Computed values

LDA predicts that the (11-20) surface plane of AlCu2Ni (R3m, no. 160) (6.5 Å thick layer) (remark: doubtful: it includes the strain energy of another functional's geometry) has a surface energy of 2.10 J/m2.
v2-sregTM predicts that MgAl2O4 (Cmcm) has a calculated band gap of 5.46 eV.
r2SCAN+D3(BJ) predicts that the (001) surface plane of Ca2PN3 (Cmce, no. 64) (11.2 Å thick layer) has an ionization energy of 4.26 eV.
PET-MAD-S 1.6 (machine-learned potential) predicts that the (100) surface plane of Li2KAs (Pmmn, no. 59) (8.9 Å thick layer) has a surface energy of 0.64 J/m2.
PBEsol predicts that the (11-20) surface plane of AuCaAs (P6_3mc, no. 186) (11.0 Å thick layer) has a mean distance to the nearest neighbour of 2.666 Å, a distance between the film's outermost nuclei of 9.793 Å and a shortest distance between two atoms of 2.494 Å.
r2SCAN gives the (11-20) surface plane of Y4N3 (R-3m, no. 166) (6.9 Å thick layer) a work function of 3.03 eV.
PBEsol predicts that NbTaC (P3m1, no. 156) has an energy of formation of -0.61 eV/atom.
LDA gives the (001) surface plane of ScLaO3 (P2_1/m, no. 11) (12.8 Å thick layer) an ionization energy of 5.62 eV.
Measurements on undoped Al2O3 (R-3c) find a band gap of 8.8 eV. GW (G0W0 from r2SCAN) predicts that a tellurium-on-aluminum substitution in Al2O3 (Pbcn, no. 60) (doped with 6.25% tellurium) (remark: doubtful) has a calculated widest gap near the Fermi level of 2.701 eV.
r2SCAN+SOC predicts that Ga substituting for Ge (site 2 of 7) in Sn3Ge7Si6 (Cm) (1 in 14) (remark: doubtful: it includes the strain energy of another functional's geometry) has a substitution energy of 0.03 eV.
r2SCAN+SOC predicts that TaNbAs2Se2 (C2/c) has an energy of formation of -0.66 eV/atom.
LDA predicts that a neutral indium monovacancy (site 2 of 2) in ordered MgIn0.8Ga0.2 (P4/mmm, no. 123) (40-atom cell, μ_i = μ_i(pure element)) (remark: doubtful: it includes the strain energy of another functional's geometry) has a defect formation energy of 0.93 eV.
r2SCAN predicts that ordered Mg0.5Zn0.5S (Cm, no. 8) has a volume of 21.0 Å³/atom.
WC predicts that Cr4BC (I422) (remark: doubtful: it includes the strain energy of another functional's geometry) has an energy of mixing from Cr2B and Cr2C in the I4/mcm structure of 1.598 meV/atom.
r2SCAN gives Co4FeMn5 (P4/mmm, no. 123) (remark: doubtful) a net moment of 1.92 μB/atom.
PBEsol predicts that the (100) surface plane of NiNbSi2 (P4/nmm, no. 129) (3.5 Å thick layer) has a surface energy of 2.36 J/m2.
PBEsol predicts that a neutral Al vacancy (site 2 of 2) in In2GaAlP4 (Pm) (32-atom cell, from the pure elements) (remark: doubtful: the cell, or its vacuum, may be too small for this result) has a defect formation energy of 3.61 eV.
LDA predicts that a gold-on-nickel substitution in Ni3Mg2B (R-3m, no. 166) (1 in every 12 substituted) has a density of states within about 0.4 eV of the Fermi level of 0.447 states/eV per atom.
PBEsol+DMFT predicts that Ni2ZnLi3Na3O6 (P31m, no. 157) has a largest lasting moment of a d shell in the paramagnet of 1.891 μB and a largest instantaneous moment of a d shell of 1.922 μB.
optPBE-vdW gives S substituting for Se (site 3 of 8) in Zr2SnPtSe8 (P3m1) (1 in 32) a substitution energy of -0.51 eV.
mBEEF gives Y2Al (Pnma) (remark: doubtful: it includes the strain energy of another functional's geometry) an energy of formation of -0.35 eV/atom.
PBEsol+DMFT gives the (010) surface of Ba2Cu3O5 (Immm) (3.9 Å film) a largest lasting moment of a d shell in the paramagnet of 0.353 μB, a largest instantaneous moment of a d shell of 0.859 μB and a mass enhancement of the quasiparticles of 1.746.
r2SCAN-L predicts that a sheet of IrNiSe4 (C2/m) (1 layer) has a density of states within about 0.2 eV of the Fermi level of 0.576 states/eV per atom.
r2SCAN+D3(BJ) predicts that a tantalum-on-zirconium substitution (site 2 of 2) in ordered ZrW0.5Mo0.5S4 (Pm, no. 6) (1 in every 8 substituted) has a substitution energy of 0.59 eV.
PET-OMAD-S (machine-learned potential) predicts that OsZr4 (P-1, no. 2) has a bulk modulus of 104 GPa.
PBEsol predicts that a neutral nitrogen monovacancy (next to 3 Mo and 3 V) in Mo3VN4 (P-6m2, no. 187) (simulation box of 32 atoms) has a density of states within about 0.4 eV of the Fermi level of 0.423 states/eV per atom.
r2SCAN predicts that the (001) surface plane of PtV11 (Immm, no. 71) (18.7 Å thick layer) has a surface energy of 3.06 J/m2.
r2SCAN+SOC predicts that a bismuth-on-tin substitution (next to 3 Ag and 6 Lu) in SnAgLu (P31m, no. 157) (1 in every 9 substituted) has a density of states within about 0.4 eV of the Fermi level of 0.230 states/eV per atom.
r2SCAN predicts that VTaSi (Pnma, no. 62) has a lattice constant a of 6.523 Å, a lattice constant b of 3.382 Å and a lattice constant c of 7.871 Å.
Measurements on MnAl (phase not stated) find a magnetic anisotropy constant of 1.7 MJ/m³ (298 K). Measurements on MnAl (τ, P4/mmm) find an ordered moment of 1.94 μB (for Mn). LDA predicts that MnAl (Pm-3m) has a density of states within about 0.4 eV of the Fermi level of 1.014 states/eV per atom, a spin polarisation near the Fermi level of -75.51 %, a largest spin moment on one atom of 1.697 μB, a magnetocrystalline anisotropy (positive for an easy axis) of 0.000 meV/atom, a magnetocrystalline anisotropy per volume (positive for an easy axis) of 0.000 MJ/m³ and an orbital moment of the most magnetic element of 0.054 μB.
PET-OMat-S (machine-learned potential) predicts that Ti5Ta (P6/mmm, no. 191) has an elastic Debye temperature of 329.5 K.
PBEsol+DMFT predicts that Au4Mn3 (I4/mmm, no. 139) (remark: not the ground state) has a calculated band gap of 0.00 eV.